First-principles data

Task: estimate the PET-OMAD-S (machine-learned potential) result for SrN6 (P21/m).
Answer: V/N 14.0 Å³/atom

Task: estimate the r²SCAN+D3(BJ) result for C6H4FNO2 (P1) (at 2 GPa).
Answer: V/N 8.8 Å³/atom

Q: What does PBEsol give for NiPt₂Ge₂ (P4/mbm) (P = 5 GPa)?
A: The V/N is 14.3 Å³/atom.

Q: What does PBEsol give for ordered LaCoZn₀.₅Cd₀.₅ (P3̄m1)?
A: The V/N is 20.9 Å³/atom.

Task: estimate the MS2 result for Cu₂PbAs₂ (I4̄2d).
Answer: V/N 21.1 Å³/atom

Q: What does PBE+U give for Fe₄TiSnO₈ (I4̄m2)?
A: The V/N is 11.9 Å³/atom.

Q: What does HSE06 give for FeGa₅ (I4/mcm) (remark: doubtful)?
A: The V/N is 16.9 Å³/atom.

Q: What does vdW-DF3-opt2 give for Hf2Br5Cl (Amm2)?
A: The V/N is 28.9 Å³/atom.

Q: What does PET-OMAD-S (machine-learned potential) give for Zr₂ScFe₂Cu (I4mm) (ε_biax = +2.4% in the (110) plane)?
A: The V/N is 16.1 Å³/atom.

Measurements on unstrained CdS (F-43m) find a volume of 24.81 Å³/atom (diffraction).
Q: What does r2SCAN give for zinc-blende cadmium monosulfide (uniaxial strain ∥ [110]: +1%)?
A: The V/N is 25.4 Å³/atom.

Task: estimate the PET-OMat-S (machine-learned potential) result for Sc₅Cu₄Al (P4/mmm).
Answer: V/N 17.6 Å³/atom

Q: What does PBEsol give for Zr₅Tl (P6̄2m)?
A: The V/N is 22.3 Å³/atom.

Q: What does r²SCAN+rVV10 give for ordered Hf₁.₅Zr₃Ti₁.₅FeSe₂ (P31m) (P = 6 GPa)?
A: The V/N is 17.4 Å³/atom.

Task: estimate the OFR2 result for ScB₃N₄ (P4̄3m) (ordered, space group P4̄3m).
Answer: V/N 7.9 Å³/atom

Q: What does PET-MAD-S 1.6+D3(BJ) (machine-learned potential) give for niobium diphosphide (NbP₂) (C2/m) (ε_biax = +1% in the (001) plane)?
A: The V/N is 16.0 Å³/atom.

Q: What does rMS-RPBEl give for Mg2Y6N (Fm-3m)?
A: The V/N is 27.4 Å³/atom.

Q: What does PET-OMAD-S (machine-learned potential) give for Ta₁₅Ru (Pm3̄m)?
A: The V/N is 17.4 Å³/atom.

Task: estimate the rev-vdW-DF2 result for MnPdPtO₆ (P3̄1c).
Answer: V/N 11.3 Å³/atom

Q: What does SevenNet-0 (machine-learned potential) give for V₂Mn₃Co (R3̄m)?
A: The V/N is 11.6 Å³/atom.

Q: What does r2SCAN give for EuCo₄P₃ (P4/mmm) (ε_biax = +2% in the (001) plane)?
A: The V/N is 14.0 Å³/atom.

Task: estimate the PBEsol result for CdGaSbS (R3m).
Answer: V/N 26.6 Å³/atom

Q: What does MACE-MPA-0 (machine-learned potential) give for V₅MnFe₄ (P4/mmm)?
A: The V/N is 11.8 Å³/atom.

Task: estimate the MACE-MPA-0 (machine-learned potential) result for ordered CdSe₀.₂Te₀.₈ (I4̄).
Answer: V/N 35.3 Å³/atom

Task: estimate the PBEsol result for CuAg₆Sb₂ (P6̄2m).
Answer: V/N 18.9 Å³/atom